Computed values

tetragonal Al2GaN3 (I-4m2)
functional: DFT-PBEsol
remark: without LO-TO splitting
highest zone-center phonon: 765 cm-1

monoclinic ordered GaP0.5As0.5 (Cm)
functional: PET-OMat-S (machine-learned potential)
volume: 22.3 Å³/atom

trigonal CV2 (P-3m1), (0001) plane strained biaxially by +0.75%
functional: MACE-MPA-0 (machine-learned potential)
energy relative to the unstrained cell: 1.442 meV/atom
mean in-plane stress, positive in tension: 2.802 GPa

KCr3O8 (C2/m)
functional: DFT-PBEsol
lattice constant a: 8.611 Å
lattice constant b: 5.419 Å
lattice constant c: 7.619 Å
density: 3.026 g/cm³
mean distance to the nearest neighbour: 1.760 Å
β of the conventional cell: 94.21 °
observed: a = 8.572, b = 5.463, c = 7.623 Å (X-ray powder diffraction, on the paper's own axes)